Simulation summary

| Crystal | Space group | System | Functional | Remark | Highest phonon wavenumber at q = 0 (without LO–TO splitting) [cm⁻¹] | experiment |
|---|---|---|---|---|---|---|
| hexagonal diamond Si | P6₃/mmc, No. 194 | - | DFT-LDA | without LO-TO splitting | 508 | highest zone-centre phonon = 516 cm⁻¹ (4-layer polytype, powder, Raman at room temperature) |
| Ni2AsSb | P-6m2 | - | GGA-PBE | without LO-TO splitting | 269 | - |
| CoRu₂Si₆ (cobalt ruthenium silicide) | Immm, No. 71 | - | GGA-PBE | without LO-TO splitting | 430 | - |
| SrYCo₄C₄ (strontium yttrium cobalt carbide) | F222, No. 22 | - | MACE-MPA-0 (machine-learned potential) | without LO-TO splitting | 684 | - |
| Zr-Ag compound Zr₂Ag | I4/mmm, No. 139 | under 1.5 GPa pressure | GGA-PBEsol | without LO-TO splitting | 204 | - |
| LaAlSi (lanthanum aluminum silicide) | I4₁md, No. 109 | (001) biaxial strain, ε = -1% | PET-OMat-S (machine-learned potential) | without LO-TO splitting | 407 | unstrained LaAlSi (body-centered tetragonal, LaPtGe-type, I41md): highest zone-centre phonon = 422 cm⁻¹ (single crystal, 300 K, polarized Raman spectroscopy) |
| ordered Sc₀.₂₅Ga₀.₂₅Al₀.₅N | Pm, No. 6 | - | PET-MAD-S 1.6 (machine-learned potential) | without LO-TO splitting | 742 | - |
| NaCu7O4 | C2/m | - | GGA-PBEsol | without LO-TO splitting | 674 | - |